Within LDA, ScAlO3 perovskite is found to have a c33 of 412 GPa, a c44 of 125 GPa and a c66 of 169 GPa.
In the lab, CeRhIn5 (P4/mmm) shows a C33 of 141.4 GPa (tetragonal HoCoGa5 type, single crystal, 300 K, resonant ultrasound spectroscopy), a C44 of 43.4 GPa (tetragonal HoCoGa5 type, single crystal, 300 K, resonant ultrasound spectroscopy) and a C66 of 41.8 GPa (tetragonal HoCoGa5 type, single crystal, 300 K, resonant ultrasound spectroscopy). Within optB88-vdW, CeRhIn5 (P4/mmm) is found to have a c33 of 116 GPa, a c44 of 39.4 GPa and a c66 of 36.1 GPa.
Measurements on EuSe (Fm-3m) find a C44 of 22.8 GPa (cubic, 77 K). rock-salt EuSe was studied in PBE, where its c33 equals 113 GPa, its c44 equals 22.5 GPa and its c66 equals 22.5 GPa.
Within SCAN, dimorphite (As4S3) is found to have a c33 of 11.2 GPa, a c44 of 4.9 GPa and a c66 of 4.9 GPa.
In the lab, NbC (Fm-3m) shows a C44 of 150 GPa (rock salt, single crystal). rock-salt NbC (Fm-3m) was studied in r²SCAN+D4, where its c33 equals 691 GPa, its c44 equals 184 GPa and its c66 equals 184 GPa.
Within r²SCAN+D3, ReB4 (P6_3/mmc) is found to have a c33 of 1080 GPa, a c44 of 196 GPa and a c66 of 244 GPa.
Within revPBE, BaB6 (Pm-3m) is found to have a c33 of 371 GPa, a c44 of 101 GPa and a c66 of 101 GPa.
Within AM05, dhcp La (P63/mmc) is found to have a c33 of 57.7 GPa, a c44 of 15.9 GPa and a c66 of 17.5 GPa.